{"formula": "MoSi2-type Al₂Fe", "sg": "I4/mmm", "xc": "PBEsol+DMFT at 600 K with a fixed double counting", "magnetic ions' share of the states at the poorer edge of the gap by DMFT, taken as 0 if there is no gap or a wide band sets it [%]": 0.00, "mean lasting moment of the Fe atoms by DMFT [μB]": 0.11}
{"formula": "Ru₂SrS₅", "sg": "I4/mcm", "xc": "r2SCAN", "volume [Å³ per atom]": 18.9}
{"formula": "ZrSc₂Y₂P₃", "sg": "P2₁/m", "xc": "r2SCAN+rVV10", "density [g/cm³]": 4.49, "energy above competing phases [meV/atom]": 108, "cohesive energy [eV/atom]": 5.51, "states at Fermi level [per eV per atom]": 0.60}
{"formula": "Fe₂Nb", "sg": "Fd3̄m", "xc": "r2SCAN+rVV10", "bulk modulus [GPa]": 181}
{"formula": "Sn₂MnHf", "sg": "P3̄m1", "xc": "r2SCAN", "density [g/cm³]": 8.53, "energy above competing phases [meV/atom]": 155, "cohesive energy [eV/atom]": 4.10, "states at Fermi level [per eV per atom]": 0.36}
{"formula": "Mo₂SnBa₂N₄", "sg": "P1̄", "xc": "r2SCAN", "formation energy [eV per atom]": -0.66}
{"formula": "HgMgTe₂", "sg": "I4̄2d", "case": "light: sun, lifetime: 1, gap: HSE06, bands: semilocal", "xc": "AMSET (on r2SCAN's bands)", "mobility of electrons in the cell [cm²/(V s)]": 231.5, "mobility of holes in the cell [cm²/(V s)]": 22.4}
{"formula": "PdCuAgO₂", "sg": "P2", "xc": "r2SCAN", "volume [Å³ per atom]": 13.3}
{"formula": "Al₃Pd₂O₇", "sg": "P3", "xc": "r2SCAN", "bulk modulus [GPa]": 212}
{"formula": "NiMo3Te4", "sg": "P1", "xc": "r2SCAN+rVV10", "bulk modulus [GPa]": 61}
{"formula": "BiAlO3", "sg": "Cc", "xc": "r2SCAN", "volume [Å³ per atom]": 15.0}
{"formula": "Hf₂GeO₆", "sg": "C2/c", "xc": "r2SCAN", "volume [Å³ per atom]": 10.6}
{"formula": "palladium tetrafluoride (PdF₄)", "sg": "Fdd2", "xc": "HSE06", "theoretical band gap [eV]": 2.98}
{"formula": "Cu₂Nb₂Si₂Sb", "sg": "Pmmn", "case": "NM calculation", "xc": "r2SCAN+rVV10", "density [g/cm³]": 7.42, "cohesive energy [eV/atom]": 5.17, "states at Fermi level [per eV per atom]": 0.297}
{"formula": "strontium borophosphate (SrBPO₅)", "sg": "P3₁", "xc": "HSE06", "theoretical least direct gap [eV]": 7.52, "density [g/cm³]": 3.71, "energy above competing phases [meV/atom]": -23, "experiment": "SrBPO5 (trigonal, P3121): density = 3.699 g/cm³ (X-ray density)"}
{"formula": "Ga2RuO3(O2)2", "sg": "C2/m", "xc": "r2SCAN+rVV10", "formation energy [eV per atom]": -1.21}
{"formula": "Co₇Mg₂Sc₁₀B₁₆", "sg": "P6/mmm", "xc": "r2SCAN", "remark": "the magnetic order is undecided", "magnetic moment [μB per atom]": 0.27}
{"formula": "ZrV2O5", "sg": "Cmcm", "xc": "r2SCAN+U", "largest atomic moment [μB]": 1.50, "magnetisation [T]": 0.00, "lead of parallel spins over the best other order [meV per magnetic atom]": -11}
{"formula": "K₂VO₉S₂", "sg": "Cc", "xc": "r2SCAN+U+rVV10", "remark": "the magnetic order is undecided", "largest atomic moment [μB]": 0.71, "magnetisation [T]": 0.06, "lead of parallel spins over the best other order [meV per magnetic atom]": 0.0}
{"formula": "La2PtGe2", "sg": "I41/amd", "xc": "PBEsol", "magnetic moment [μB per atom]": 0.00}
{"formula": "MoSc₂N₃", "sg": "P6₃/mmc", "xc": "the RPA on formation and cohesion (on r2SCAN's orbitals)", "formation energy by the RPA [eV per atom]": -1.43, "cohesive energy by the RPA [eV per atom]": 6.18}
{"formula": "rubidium ferrite (RbFeO₂)", "sg": "P6̄2c", "xc": "r2SCAN", "volume [Å³ per atom]": 21.3, "experiment": "RbFeO2 (Pbca): volume = 16.86 Å³/atom (298 K, diffraction)"}
{"formula": "Co₄BaN₂", "sg": "Immm", "xc": "r2SCAN", "largest atomic moment [μB]": 1.54, "magnetisation [T]": 0.00, "size of the spin polarisation at Fermi level [%]": 0.00, "lead of parallel spins over the best other order [meV per magnetic atom]": -194}
{"formula": "Sb2SiS5", "sg": "P1", "xc": "r2SCAN+rVV10", "volume [Å³ per atom]": 25.3}